Simulation summary

Sb3Se4 (R-3m), sheet, 1 layer by HSE12s → theoretical band gap 0.0 eV
tetragonal Rh-Co-Ni-Al compound Rh6CoNiAl8 (#139) by HSE06 → theoretical band gap 0.0 eV
rhombohedral AlAsCdSe (#160) by r2SCAN → theoretical band gap 1.6 eV
HfTiNbN3 (P3m1), (11-20) surface, 7.7 Å film by HSEsol+SOC → theoretical band gap 0.0 eV
rhombohedral La-Pd-Ag-In compound LaPdAg2In4 (#166) by HSE06 → theoretical band gap 0.0 eV
rhombohedral sodium palladium chloride Na2PdCl6 (#148) by PBEsol → theoretical band gap 1.7 eV
NiAu2Ag3Pd6In3 (Cm) by MS1 → theoretical band gap 0.0 eV
tetragonal N2OZr2 (#139) by HSE06 → theoretical band gap 2.7 eV
VHf3NbC5 (Imm2), (010) surface, 9.0 Å film by HSE06 → theoretical band gap 0.0 eV
(010) monoclinic calcium copper silicide Ca3Cu4Si2 surface (#12), 8.0 Å thick film by PBEsol → theoretical band gap 0.0 eV
rhombohedral BSe (#160), nanosheet, 2 monolayers by TASK → theoretical band gap 3.1 eV
CsBr3 (Pnma), (010) surface, 9.8 Å film by HISS+SOC → theoretical band gap 3.6 eV
ordered W0.5Mo0.5Pt2, (110)-cut slab, thickness ~8 Å, V replacing the outermost Mo atoms by HSE06 → theoretical band gap 0.0 eV
(100) monoclinic ordered InP0.4As0.6 surface (#5), 14.2 Å thick film by HSE06 → theoretical band gap 1.4 eV; vs lab value: InP0.4As0.6 (alloy, F-43m): band gap = 0.79 eV (film, 77 K, photoluminescence)
Ir-Co-Cu-Al compound IrCoCuAl, (110)-cut slab, around 8 Å in thickness by HSE03 → theoretical band gap 0.0 eV
(100) tetragonal Nb-W-Mo compound NbWMo3 surface (#107), 9.5 Å thick film by HSE06 → theoretical band gap 0.0 eV